DFT results

When orthorhombic HfGe4Bi5 in No. 29 is calculated with r²SCAN+rVV10, the atomic volume is 28.1 Å³ per atom. We ran r2SCAN on cubic K2SiF6 in No. 225 and found that its atomic volume is 14.4 Å³ per atom. In experiments on K2SiF6 (Fm-3m), the volume is 14.99 Å³/atom (diffraction). When orthorhombic SnIrO4 in No. 65 is calculated with r2SCAN, the atomic volume is 11.5 Å³ per atom. We ran r²SCAN+U on monoclinic Ti3RuO8 in No. 8 and found that its atomic volume is 10.5 Å³ per atom. When tetragonal RhSiSb in No. 129 is calculated with r²SCAN+rVV10, the atomic volume is 17.5 Å³ per atom. We ran r2SCAN on monoclinic Ta2WO8 in No. 8 and found that its atomic volume is 13.8 Å³ per atom. When Ni3IrO6 in R3 is calculated with r²SCAN+U, the atomic volume is 10.0 Å³ per atom. When rhombohedral ScIn5O4 in No. 166 is calculated with r2SCAN, the atomic volume is 17.6 Å³ per atom. We ran r2SCAN on tetragonal ZnIn2GeN4 in No. 82 and found that its atomic volume is 13.3 Å³ per atom. When SrNbO2 in Immm is calculated with r2SCAN, the atomic volume is 15.0 Å³ per atom. When Pt3C in P-3m1 is calculated with r2SCAN, the atomic volume is 12.9 Å³ per atom. When monoclinic Li2Ni2(SO4)3 in No. 15 is calculated with r²SCAN+U, the atomic volume is 12.0 Å³ per atom. When monoclinic YMgCo2 in No. 10 is calculated with r2SCAN, the atomic volume is 18.4 Å³ per atom. We ran r2SCAN on cubic Co3Ni in No. 225 and found that its atomic volume is 10.9 Å³ per atom. We ran r²SCAN+U on orthorhombic NiFe2O4 in No. 28 and found that its atomic volume is 10.5 Å³ per atom. We ran r2SCAN on tetragonal Cr4CoAl3 in No. 123 and found that its atomic volume is 12.9 Å³ per atom. When CaMgMo2N4 in P21/m is calculated with r2SCAN, the atomic volume is 10.7 Å³ per atom. When orthorhombic Hf3P2S3 in No. 63 is calculated with r²SCAN+rVV10, the atomic volume is 23.1 Å³ per atom. We ran r²SCAN+rVV10 on In3As4F9 in R-3m and found that its atomic volume is 21.6 Å³ per atom. When monoclinic (SCl3)(ICl4) in No. 14 is calculated with HSE06+D3, the atomic volume is 27.6 Å³ per atom. We ran r²SCAN+rVV10 on triclinic AgBiRuO4 in No. 2 and found that its atomic volume is 13.4 Å³ per atom. When monoclinic Y4TiF16 in No. 4 is calculated with r²SCAN+rVV10, the atomic volume is 13.2 Å³ per atom. We ran r2SCAN on tetragonal Ba4CaGe in No. 123 and found that its atomic volume is 49.8 Å³ per atom. We ran r2SCAN on CoNiPd2 in P2/m and found that its atomic volume is 12.9 Å³ per atom.